DFT results

Measurements on unstrained CuCrS2 (R3m) find an ordered moment of 2.37 μB (for Cr, by neutron diffraction). According to GGA-PBEsol, CuCrS2 [No. 160] (+3% biaxial strain in the (0001) plane, other dimensions held) has a highest spin magnetic moment among all atomic sites of 2.684 μ_B and an E_strain of 16.83 meV atom⁻¹.
According to PET-OMat-S (machine-learned potential), WGeSi [No. 8] has a lowest optical-branch frequency at the BZ center (negative for an imaginary mode) of 111.0 1/cm.
According to GGA-PBEsol, Rb2InScSe4 [No. 121] has a ρ of 4.574 g/cm³, an average distance from each atom to its closest neighbor of 2.800 angstrom, an a-axis lattice constant of 8.294 angstrom, a lattice constant c of 6.826 angstrom and a mean bond length between the Sc site and its 4 nearest neighbours of 2.592 angstrom.
According to GGA-PBE, CaZnO2 [No. 187] has a C13 of 64.56 GPa, a C33 of 185.4 GPa, a C44 of 60.64 GPa and a Poisson's ratio (Voigt–Reuss–Hill average) of 0.348.
When ZnTe (cubic, F-43m) is measured, the band gap is 2.26 eV (300 K). According to HSE06@PBE, ZnTe [No. 181] has a calculated bandgap energy of 0.99 eV.
At the WC level, LuScTa2O8 [P2] shows a calculated smallest valence-to-conduction band gap at the same k-point of 4.096 eV.
At the GGA-PBEsol level, AgInSe2 [No. 156] (remark: doubtful) shows a Fermi-surface average of vF of 2.521 10⁵ m/s.
According to revPBE, cubic pyrochlore Cd2Re2O7 has a magnetic moment of 0.12 μ_B/atom.